Simulation summary

Compound & Space group & Case & experiment & Method & Volume [Å³/atom] \\
\hline
CaCl4Mg & #123 & - & - & PBEsol & 22.5 \\
hexagonal potassium bismuthide & #194 & - & volume = 45.17 Å³/atom (diffraction) & PET-OMAD-S (machine-learned potential) & 44.0 \\
CaCu3Zn2 & #65 & -2% biaxial strain in the (010) plane & - & PBE & 15.8 \\
calcium manganite (CaMnO3) & #62 & no spin & - & PBE & 10.3 \\
Cu2KNbSe4 & #40 & -0.8% biaxial strain in the (001) plane & unstrained Cu2KNbSe4 (Ama2): volume = 25.42 Å³/atom (diffraction) & PBE & 26.8 \\
orthorhombic bismuth trifluoride & - & - & BiF3 (Fm-3m): volume = 12.10 Å³/atom (295 K, diffraction) & LDA & 13.0 \\
Cd3SSe2 & Cm & - & - & PBE & 28.6 \\
Hf3O8Sn & #215 & - & - & PET-OMAD-S (machine-learned potential) & 10.9 \\